Calculated properties

| Crystal | Symmetry | System | observed | Functional | Remark | Result |
|---|---|---|---|---|---|---|
| H<sub>4</sub>NF | P6<sub>3</sub>mc | (0001) plane strained biaxially by +1%, remaining dimensions unchanged | - | DFT-r2SCAN | doubtful | directionally averaged hole effective mass (harmonic mean) 7.708 m₀ |
| Al<sub>6</sub>PAs<sub>3</sub>Sb<sub>2</sub> | P3m1 | at a pressure of 2 GPa | - | DFT-PBE | - | (V − V<sub>0</sub>)/V<sub>0</sub> -3.017 % |
| YTaO4 | P-4m2 | - | YTaO4 (P2/c): optical gap = 5.1 eV (at an unstated temperature, from absorption and luminescence, on a powder) | DFT-r2SCAN | - | calculated band-gap energy 2.79 eV |
| V<sub>2</sub>N<sub>3</sub> | P-3m1 | - | - | DFT-PBE | - | DOS near E<sub>F</sub> (about ±0.2 eV) 0.478 states/eV per atom |
| BaFCl | P4/nmm | -1.5% biaxial strain in the (100) plane | - | PBEsol+D3 | - | directionally averaged hole effective mass (harmonic mean) 1.342 m₀; strain energy 3.382 meV atom⁻¹; half-trace of the in-plane stress tensor (compression negative) -1.338 GPa |
| V<sub>3</sub>CrO<sub>8</sub> | C2/m | -1.5% equibiaxial strain in (100) | - | DFT-PBE | - | total magnetic moment per atom 0.41 μ_B/atom |
| WHfSTe<sub>3</sub> | - | two-dimensional crystal, same cell size and shape as WMoSTe<sub>3</sub> | - | DFT (LDA) | - | calculated band-gap energy 0.00 eV |
| MnFeAgGe | F-43m | - | - | DFT-PBE | doubtful: it includes the strain energy of another functional's geometry | ΔE<sub>f</sub> 0.28 eV per atom |
| Ga<sub>4</sub>Al<sub>3</sub>As<sub>7</sub> | Cm | ordered Cm structure with 52% unlike-atom pairs | - | DFT-r2SCAN | - | ΔE<sub>f</sub> -0.53 eV per atom |
| Mn<sub>3</sub>CoPdNi | P4mm | - | - | PET-OMat-S (machine-learned potential) | - | bulk modulus K 160 GPa |
| PtSn<sub>4</sub> | Ccce | +1% equibiaxial strain in (001) | - | DFT-PBEsol | - | DOS near E<sub>F</sub> (about ±0.2 eV) 0.341 states/eV per atom; half-trace of the in-plane stress tensor (compression negative) 1.238 GPa |
| MnFe2Pt2Ni7 | Pmmm | +1% uniaxial strain along [001] | - | DFT-PBE | - | average volume per atom 12.2 Å³/atom |
| InGa<sub>2</sub>AlSb<sub>4</sub> | R3m | (11-20) plane strained biaxially by +2%, remaining dimensions unchanged | - | DFT-PBE | - | strain energy 7.549 meV atom⁻¹; half-trace of the in-plane stress tensor (compression negative) 1.894 GPa |
| Mg<sub>3</sub>FeB<sub>8</sub> | Cmmm | (001) plane strained biaxially by +1.5%, remaining dimensions unchanged | - | DFT-r2SCAN | - | total magnetic moment per atom 0.25 μ_B/atom |
| CaPbNb<sub>2</sub>O<sub>6</sub> | P4/mmm | - | - | MACE-MPA-0 (machine-learned potential) | - | Debye temperature Θ<sub>D</sub> from the average sound velocity 393.1 K |
| Mo3CrN4 | P2/m | +1% biaxial strain in the (001) plane | - | DFT-PBEsol | doubtful | lattice parameter a 4.892 Å; lattice parameter b 2.832 Å; unit cell dimension c 5.484 Å; density ρ 8.654 g/cm^3; mean nearest-neighbour distance 2.104 Å; minimum first-shell distance around Mo 2.113 Å |